First-principles data

[DFT (PBEsol)] rock-salt HfC: volume per atom = 12 Å^3/atom
[r2SCAN+rVV10] hexagonal close-packed Ni: volume per atom = 10 Å^3/atom [experiment: Ni (Fm-3m): volume 10.94 Å³/atom (293 K, diffraction)]
[DFT (PBE)] SnSi4C5 (Imm2), -1.5% equibiaxial strain in (001): volume per atom = 11 Å^3/atom
[Tersoff (force field)] GeSi4 (R3m), +0.75% equibiaxial strain in (0001): volume per atom = 21 Å^3/atom
[DFT (PBE)] A15 Mo3Ga (Pm-3n): volume per atom = 15 Å^3/atom [experiment: volume 15.06 Å³/atom (40 K, diffraction)]
[DFT (PBEsol)] RhCu (P-6m2): volume per atom = 13 Å^3/atom
[PET-OMat-S (machine-learned potential)] TiSi4C5 (P3m1): volume per atom = 11 Å^3/atom
[PET-OMAD-S+D3(BJ) (machine-learned potential)] scheelite-type HfGeO4, +1.5% equibiaxial strain in (001): volume per atom = 10 Å^3/atom [experiment: unstrained HfGeO4 (I41/a): volume 10.34 Å³/atom (diffraction)]
[GFN1-xTB (tight binding)] Pb2SeTe (Pmc21), +3% biaxial strain in the (100) plane: volume per atom = 30 Å^3/atom
[DFT (PBE)] Ga3P2As (Imm2): volume per atom = 22 Å^3/atom
[DFT-LDA] Cd3Al (P4/mmm): volume per atom = 20 Å^3/atom
[MACE-MPA-0 (machine-learned potential)] SnGe3 (R3m), -0.5% uniaxial strain along [11-20]: volume per atom = 26 Å^3/atom
[DFT (PBEsol)] BaSrNbTiO6 (P4mm), -2.4% equibiaxial strain in (001): volume per atom = 12 Å^3/atom
[r2SCAN meta-GGA] rock-salt GeS (Fm-3m): volume per atom = 20 Å^3/atom [experiment: GeS (Pnma): volume 20.48 Å³/atom (diffraction)]
[DFT (PBEsol)] TiSeO4 (P2/m), at a pressure of 7.5 GPa: volume per atom = 11 Å^3/atom
[rVV10] BN (Fmm2): volume per atom = 9 Å^3/atom [experiment: BN (F-43m): volume 5.91 Å³/atom (diffraction)]
[SevenNet-0+D3(BJ) (machine-learned potential)] BaSr2MgGe2O8 (P-3m1): volume per atom = 14 Å^3/atom
[LAK] Sr2NCl (R-3m): volume per atom = 23 Å^3/atom [experiment: volume 22.81 Å³/atom (diffraction)]
[PET-OMAD-S (machine-learned potential)] TaNbC2 (P3m1): volume per atom = 11 Å^3/atom
[MACE-MPA-0 (machine-learned potential)] FeNiCdZn (Pmm2), +1.2% biaxial strain in the (001) plane: volume per atom = 15 Å^3/atom
[DFT-LDA] NiGe (P213): volume per atom = 12 Å^3/atom [experiment: NiGe (Pnma): volume 13.40 Å³/atom (diffraction)]
[PET-MAD-S 1.6 (machine-learned potential)] Ta3Nb2C5 (R-3m), +0.5% equibiaxial strain in (0001): volume per atom = 11 Å^3/atom
[DFT (PBEsol)] Ti4Nb4Si5Ge3 (Pm), ε_[100] = +1.5%, uniaxial: volume per atom = 15 Å^3/atom
[PET-OMat-S (machine-learned potential)] SnPbSi4Ge6 (Pm), -1.5% equibiaxial strain in (010): volume per atom = 24 Å^3/atom